{"formula": "YRuB₂", "sg": "Pnma", "xc": "r2SCAN+rVV10", "density ρ [g/cm³]": 7.11, "E_compound − E_competing phases [meV atom⁻¹]": -8, "atomisation energy per atom [eV/atom]": 6.57, "D(E_F) [per eV per atom]": 0.62}
{"formula": "Al₄P₂S₃", "sg": "Cmc2₁", "xc": "a calculation of effective masses (r2SCAN on HSE06's structure, without spin-orbit coupling)", "remark": "or more", "m_h* along the heaviest direction [m_0]": 50}
{"formula": "KNaNb₂O₆", "sg": "R3m", "xc": "r2SCAN meta-GGA", "remark": "without LO-TO splitting", "maximum zone-center phonon frequency (no LO-TO splitting) [1/cm]": 924}
{"formula": "CrOBr", "sg": "Pmmn", "xc": "r2SCAN+U+rVV10", "mean atomic volume [Å3/atom]": 17.4, "experiment": "volume 17.40 Å³/atom (diffraction)"}
{"formula": "Rb₄KBi₂", "sg": "R-3m", "xc": "r2SCAN+rVV10", "net spin moment [μ_B/atom]": 0.00}
{"formula": "BaB₂Se₄", "sg": "I422", "case": "temperature: 300", "xc": "r2SCAN meta-GGA", "lattice thermal conductivity along the most conductive direction at 300 K (BTE, r2SCAN) [W/m-K]": 10.29, "lattice contribution to the thermal conductivity at 300 K (directional average, single isotope per element, r2SCAN + BTE) [W/m-K]": 4.90, "four-phonon scattering fraction for heat-carrying modes at 300 K from the Boltzmann transport equation with r2SCAN [%]": 7, "phonon mean free path at 50% cumulative lattice thermal conductivity at 300 K (BTE, r2SCAN) [nm]": 22.5}
{"formula": "YbMg(CO₃)₂", "sg": "R-3", "xc": "r2SCAN meta-GGA", "shear modulus G [GPa]": 48, "elastic modulus (E) [GPa]": 125}
{"formula": "Y₃RhSi₃", "sg": "C2/m", "xc": "r2SCAN+rVV10", "mean atomic volume [Å3/atom]": 20.1}
{"formula": "Cd₂AuAlTe₄", "sg": "I-42m", "xc": "DD-r2SCANH with spin-orbit coupling", "computed E_gap [eV]": 1.30}
{"formula": "Cs₃InF₆", "sg": "Fm-3m", "xc": "HSE06 hybrid DFT", "computed E_gap [eV]": 7.17}
{"formula": "ordered Mg₀.₄Zn₀.₆Pd", "sg": "Cmmm", "xc": "r2SCAN meta-GGA", "net spin moment [μ_B/atom]": 0.00}
{"formula": "MgAs2O6", "sg": "P-31m", "xc": "HSE06 hybrid DFT", "computed E_gap [eV]": 5.34}